{"compound": "LaTeCl", "space_group": "#186", "method": "PET-MAD-S 1.6+D3(BJ) (machine-learned potential)", "volume per atom [Å3/atom]": 33}
{"compound": "HfSe2", "system": "two-dimensional (2D) nanosheet, ε_biax = -0.8% in plane", "method": "SevenNet-0+D3(BJ) (machine-learned potential)", "remark": "without LO-TO splitting", "highest-frequency Γ mode without LO–TO splitting [cm^-1]": 211}
{"compound": "Gd2SiWO8", "space_group": "#82", "method": "GGA-PBEsol", "lattice parameter a [Å]": 5.078, "cell parameter along the c axis [Å]": 11.04, "volumetric mass density [g/cc]": 7.635, "average nearest-neighbor distance ⟨dNN⟩ [Å]": 1.835}
{"compound": "Ta2CrN3", "space_group": "P-62m", "method": "GGA-PBE", "DOS near EF (about ±0.2 eV) [states/eV per atom]": 0.264, "electron spin polarization in an energy window around EF [%]": 57.95, "largest atomic spin magnetic moment [μ_B]": 1.920}
{"compound": "B2 CuPd", "space_group": "Pm-3m", "method": "SCAN", "volume per atom [Å3/atom]": 13, "experimental value": "volume 13.34 Å³/atom (diffraction)"}
{"compound": "CaCN2", "space_group": "#166", "system": "biaxial ε∥ = -1%, (0001) plane", "method": "GGA-PBEsol", "volume per atom [Å3/atom]": 14, "experimental value": "unstrained CaCN2 (R-3m): volume 14.54 Å³/atom (diffraction)"}
{"compound": "FeSi-type CrSi", "method": "AM05", "DOS near EF (about ±0.2 eV) [states/eV per atom]": 1.041, "largest atomic spin magnetic moment [μ_B]": 0.000}
{"compound": "ZnSnP2", "space_group": "#31", "method": "SevenNet-0+D3(BJ) (machine-learned potential)", "total energy with respect to the I-42d-ordered phase [meV/atom]": 51.73}
{"compound": "SrPbHf2O6", "space_group": "#25", "method": "GGA-PBE", "effective mass of electrons [m0]": 1.10}
{"compound": "HfZrN2", "space_group": "#123", "method": "PET-OMat-S (machine-learned potential)", "remark": "without LO-TO splitting", "highest-frequency Γ mode without LO–TO splitting [cm^-1]": 486}
{"compound": "TaWRe2P4", "space_group": "#38", "method": "GGA-PBEsol", "DOS near EF (about ±0.2 eV) [states/eV per atom]": 0.504}
{"compound": "Ca2HfZrO6", "space_group": "#225", "system": "external pressure of 3 GPa", "method": "r²SCAN", "remark": "doubtful", "hole eff. mass (directional harmonic avg.) [m0]": 1.263}
{"compound": "VMn2Al", "space_group": "#221", "method": "GGA-PBE", "remark": "doubtful", "volumetric mass density [g/cc]": 6.319, "average nearest-neighbor distance ⟨dNN⟩ [Å]": 2.483, "lattice parameter a [Å]": 5.823}
{"compound": "Li6Hf2Se7", "space_group": "#15", "method": "GGA-PBE", "average of the 6 shortest interatomic distances from the Se site [Å]": 2.700}
{"compound": "Ba2SiVS6", "space_group": "#164", "system": "in the Ba2TiVS6 lattice", "method": "GGA-PBEsol", "remark": "doubtful", "electron spin polarization in an energy window around EF [%]": 97.17, "largest atomic spin magnetic moment [μ_B]": 0.975}
{"compound": "Cd2AsBr", "system": "two-dimensional (2D) nanosheet", "method": "r²SCAN", "remark": "doubtful", "electron affinity [eV]": 4.4}
{"compound": "Ta3Ge5", "space_group": "#47", "method": "revTPSS", "volume per atom [Å3/atom]": 16}
{"compound": "erniggliite (Tl2As2SnS6)", "system": "under uniaxial strain of +1.5% in the [0001] direction", "method": "HSE06@PBE", "calculated E_gap [eV]": 1.7, "experimental value": "unstrained Tl2As2SnS6 (P-3): band gap 1.68 eV (powder, diffuse reflectance)"}
{"compound": "rhombohedral Al4C3", "system": "+3% biaxial strain parallel to (0001), zero out-of-plane strain", "method": "GGA-PBEsol", "remark": "doubtful", "effective mass of electrons [m0]": 0.32}
{"compound": "ZrGeO4", "space_group": "Cmmm", "method": "r²SCAN", "transverse elastic wave velocity in the polycrystal [km/s]": 4.508, "Debye temperature from elastic constants [K]": 670.5}
{"compound": "MgSnN2", "space_group": "#160", "system": "in the MgGeN2 lattice", "method": "GGA-PBE", "lowest Γ-point phonon frequency excluding acoustic modes (imaginary reported as negative) [cm^-1]": 82.71}
{"compound": "Mg2SnSiP4", "space_group": "I-4", "method": "SevenNet-0 (machine-learned potential)", "volume per atom [Å3/atom]": 23}
{"compound": "Pb2SSe", "space_group": "C2/m", "method": "r²SCAN", "remark": "doubtful", "hole eff. mass (directional harmonic avg.) [m0]": 0.146}
{"compound": "LaGe2TaO8", "space_group": "I-4m2", "method": "GGA-PBEsol", "remark": "doubtful", "hole eff. mass (directional harmonic avg.) [m0]": 0.834}
{"compound": "Ga3AlN3P", "space_group": "#8", "system": "under uniaxial strain of -1% in the [001] direction", "method": "GGA-PBEsol", "volume per atom [Å3/atom]": 13}
{"compound": "AlGa2N3", "space_group": "#36", "system": "under uniaxial strain of +2.4% in the [010] direction", "method": "GGA-PBEsol", "calculated smallest direct gap [eV]": 2.514, "experimental value": "AlGa2N3 (alloy, P63mc): band gap 4.09 eV (film, photoluminescence peak)"}
{"compound": "Sn2SbPCl2", "system": "two-dimensional (2D) nanosheet, in the Sn2AsPCl2 lattice", "method": "HSE06@PBE", "remark": "doubtful", "electron affinity [eV]": 3.6}
{"compound": "HfZrNb2O8", "space_group": "#12", "method": "GGA-PBE", "E_f [eV/atom]": -3.0}
{"compound": "MoTaS4", "space_group": "#187", "method": "rev-vdW-DF2", "volumetric mass density [g/cc]": 6.028, "average nearest-neighbor distance ⟨dNN⟩ [Å]": 2.443, "lattice parameter a [Å]": 3.245, "cell parameter along the c axis [Å]": 12.24, "average of the 6 shortest interatomic distances from the Ta site [Å]": 2.459}
{"compound": "L12 PdPt3", "method": "GGA-PBEsol", "volumetric mass density [g/cc]": 19.33, "average nearest-neighbor distance ⟨dNN⟩ [Å]": 2.759, "lattice parameter a [Å]": 3.902, "average of the 12 shortest interatomic distances from the Pt site [Å]": 2.759}
{"compound": "CuGaAsCl", "space_group": "#24", "system": "biaxial ε∥ = -2.4%, (100) plane", "method": "GGA-PBE", "volume per atom [Å3/atom]": 23}
{"compound": "beta-CoGa", "method": "r²SCAN", "second-order elastic constant C44 [GPa]": 124.3, "VRH Poisson's ratio": 0.320, "longitudinal sound velocity vl (polycrystalline) [km/s]": 5.803, "transverse elastic wave velocity in the polycrystal [km/s]": 2.988, "Debye temperature from elastic constants [K]": 441.3}